Simulation summary

According to MACE-MPA-0 (machine-learned potential), orthorhombic Ag3Sn ((001) plane strained biaxially by -1.2%) has an energy relative to the unstrained cell of 1.367 meV/atom and a mean in-plane stress, positive in tension of -0.952 GPa. At the PET-MAD-S 1.6 (machine-learned potential) level, AlB5N4P2 (space group P3m1, trigonal) (remark: doubtful: it includes the strain energy of another functional's geometry) shows a formation energy of -0.3 eV/atom. According to DFT (LDA), CaF4Mg (space group Cmmm, orthorhombic) (+3.6% strain along the [100] axis, no transverse cell relaxation) has an energy relative to the unstrained cell of 9.322 meV/atom and a uniaxial stress, positive in tension of 6.158 GPa. According to vdW-DF-C09, LuAu2In (space group Fm-3m) has a volume of 20 Å³/atom. In experiments on it, the volume is 19.84 Å³/atom (diffraction). At the DFT-PBEsol level, BeCaO4 (space group P2_1/c, monoclinic) shows an electron effective mass of 1.45 m_e. According to PET-OMat-S (machine-learned potential), AlCuNi (space group Imm2, orthorhombic) has a volume of 12 Å³/atom. According to DFT-PBE, K2OSe (space group P-6m2, hexagonal) has an electron effective mass of 1.71 m_e. According to DFT-PBE, FeGeIrV (space group F-43m, cubic) (remark: not the ground state) has a volume of 13 Å³/atom. According to DFT-PBE, CCo2S (space group Pmn2_1, orthorhombic) ((010) biaxial strain, ε∥ = -1.5%, ε⊥ = 0) has a mean distance to the nearest neighbour of 1.953 Å, a shortest distance from C to its first shell of neighbours of 1.818 Å and a longest distance from C to its first shell of neighbours of 1.960 Å. At the PBE+D3(BJ) level, SSeV (space group P3m1, trigonal) (remark: doubtful) shows a density of states within about 0.2 eV of the Fermi level of 0.628 states/eV per atom and a largest spin moment on one atom of 0.521 μB. According to PBE+D3(BJ), ordered GaTe0.5Se0.5 (space group P3m1, trigonal) ((0001) biaxial strain, ε∥ = +1.6%, ε⊥ = 0) (remark: doubtful: the gap is so narrow that the bands may be crossed or inverted) has a calculated band gap of 0.1 eV. In experiments on GaTe0.5Se0.5 (alloy, monoclinic, C2/m), the band gap is 1.8 eV (nanostructure, photoluminescence). At the GFN1-xTB (tight binding) level, titanium(IV) oxide (TiO2) (space group P3_221, trigonal) ((11-20) plane strained biaxially by +2.4%) shows a hole mass (harmonic mean over directions) of 2.765 m_e, an energy relative to the unstrained cell of 5.085 meV/atom and a mean in-plane stress, positive in tension of 2.018 GPa. Measurements on unstrained TiO2 (anatase, I41/amd) find a hole mass of 0.8 m_e. At the WC level, ordered Sn0.5Ge0.5O2 (space group P2/c, monoclinic) ((001) plane strained biaxially by -1%) shows a volume of 11 Å³/atom. According to DFT-PBEsol, MoTiC2 (space group P3m1) has a formation energy of -0.1 eV/atom. According to GW (G0W0@LDA), CuN2RbTi (space group P-4m2, tetragonal) ((110) plane strained biaxially by +1.6%) has a calculated smallest direct gap of 1.750 eV. At the LAK level, O9Pb3Sn2Zr (space group Cmmm, orthorhombic) (lattice fixed to that of Pb3ZrTi2O9) shows a hole mass (harmonic mean over directions) of 0.587 m_e.